Formula & Symmetry & System & Functional & Calculated band gap [eV] & experiment \\
\hline
MnPdCo2 & P4mm & - & DFT (r2SCAN) & 0.00 & - \\
Si3C2Ge & Cmc2_1 & 4 GPa & DFT-PBE & 0.00 & - \\
Cd3HgZn2Se6 & P3m1 & -0.75% biaxial strain in the (0001) plane & HSE06@PBE & 0.92 & - \\
VWCN & R3m & - & DFT (r2SCAN) & 0.00 & - \\
Y3Ni13B2 & P6/mmm & (0001) plane strained biaxially by +1.5% & TPSS & 0.00 & - \\
WMoS4 & R3m & [11-20] axis strained uniaxially by +2% & PBE+D3(BJ) & 0.75 & Mo0.5W0.5S2 (R3m): optical gap 1.87 eV (nanostructure, 1 layer, 295 K, reflectance contrast) \\
MnSe & P6_3/mmc & - & rSCAN & 0.48 & MnSe (NaCl type, Fm-3m): band gap 2.5 eV \\
ice XI (H2O) & - & - & DFT (LDA) & 9.79 & H2O (ice, P63/mmc): optical gap 7.4 eV (ultraviolet absorption edge) \\